Simulation summary

formula, space group, theory, ΔEf [eV per atom], measured
HBO, I41md, r²SCAN, -1.3, "B3O3H3 (boroxin): formation enthalpy -1262 kJ/mol, or -1.453 eV/atom (298 K)"
CuLuBaTe₂S, Cmcm, r²SCAN, -1.6, -
ordered InSb₀.₇₅P₀.₂₅, Pmm2, r2SCAN+rVV10, -0.2, -
AgCsTe₂, I4/mmm, r2SCAN+rVV10, -0.6, -
B2 RuTi, -, GGA-PBE, -0.8, formation enthalpy -154 kJ/mol (by calorimetry)
SiC, P3̄m1, GGA-PBE, -0.1, SiC (phase not stated): formation enthalpy -65.3 kJ/mol (298 K)
Tl2SnTe5, I4/mcm, r²SCAN, -0.2, -
KLiSiN2, Cccm, HSE, -0.8, -